Computed values

Within r2SCAN+rVV10, CdSnTeO6 (P312) is found to have a net moment of 0.00 μB per atom.
Within r2SCAN+U, tetragonal Sr2FeWO6 (I4) is found to have a density of 6.74 g/cm³ and an energy above competing phases of 44 meV/atom.
orthorhombic Ta4V3W6Al3 (Pmm2) was studied in DFT (r2SCAN), where its bulk modulus equals 227 GPa.
MgNiS4 (P21/c) was studied in DFT (r2SCAN), where its volume equals 17.5 Å³ per atom.
monoclinic Rb2Ag2F9 (Cm) was studied in DFT (r2SCAN), where its density equals 3.96 g/cm³, its energy above competing phases equals 56 meV/atom and its cohesive energy equals 2.90 eV/atom.
monoclinic CdTiO3 (P21/c) was studied in DFT (r2SCAN), where its volume equals 11.9 Å³ per atom. Experiment gives CdTiO3 (Pna21) a volume of 11.03 Å³/atom (diffraction).
Within DFT (r2SCAN), ThNi3Pt2 (Amm2) is found to have a largest atomic moment of 0.56 μB, a magnetisation of 0.17 T, a size of the spin polarisation at Fermi level of 50 % and a lead of parallel spins over the best other order of 16 meV per magnetic atom.
orthorhombic Ba(OCN)I (Pnma) was studied in DFT (r2SCAN), where its density equals 4.27 g/cm³, its energy above competing phases equals 45 meV/atom and its cohesive energy equals 5.25 eV/atom.
rhombohedral TbCo12B6 (R-3m) was studied in DFT (r2SCAN), where its energy of formation equals -0.25 eV per atom.
tetragonal Tl4CaTe3 (I4/mcm) was studied in r2SCAN+rVV10, where its theoretical least direct gap equals 0.94 eV.
Within DFT (r2SCAN), monoclinic LaScF6 (C2) is found to have a theoretical band gap of 6.68 eV.
Within r2SCAN+D4, triclinic PtS2Cl6 (P-1) is found to have a net moment of 0.00 μB per atom.
Sr4FeO5 (C2) was studied in r2SCAN+rVV10, where its volume equals 15.7 Å³ per atom.
Within DFT (PBEsol), hexagonal Ru7B3 (P63mc) (compare: mixture) is found to have a band gap in PBEsol of 0.00 eV. When it is measured, the band gap is 0 eV (a metal, no gap).
Within r2SCAN+rVV10, monoclinic Eu2H(BO3) (C2/m) is found to have an energy of formation of -2.50 eV per atom.
Within DFT (r2SCAN), GdOCl (P4/nmm) is found to have a net moment of 0.00 μB per atom.